MgO8P2Sn [C2/m] was studied in r2SCAN (remark: without LO-TO splitting), where its highest zone-center phonon frequency equals 1244 cm-1.
C16H8Cl2N6NiO4 [P-1] was studied in r2SCAN+rVV10 (remark: without LO-TO splitting), where its highest zone-center phonon frequency equals 3436 cm-1.
barium tin molybdenum oxide (Ba3Sn2MoO9) [C2/m] was studied in r2SCAN+U (remark: without LO-TO splitting), where its highest zone-center phonon frequency equals 773 cm-1.
silver indium gallium telluride (AgInGa4Te8) [C2] was studied in r2SCAN+rVV10 (remark: without LO-TO splitting), where its highest zone-center phonon frequency equals 224 cm-1.
Within r2SCAN, La5Ni6In11 intermetallic [Cmmm] (remark: without LO-TO splitting) is found to have a highest zone-center phonon frequency of 218 cm-1.
elpasolite (AlF6K2Na) was studied in r2SCAN (remark: without LO-TO splitting), where its highest zone-center phonon frequency equals 590 cm-1. In the lab, AlF6K2Na (Fm-3m) shows a highest zone-centre phonon of 590 cm⁻¹ (infrared band).
I-Cu2Se4W was studied in r2SCAN+rVV10 (remark: without LO-TO splitting), where its highest zone-center phonon frequency equals 306 cm-1.
lithium iridium fluoride (Li2IrF6) [P4_2/mnm] was studied in r2SCAN (remark: has imaginary modes; without LO-TO splitting), where its highest zone-center phonon frequency equals 622 cm-1.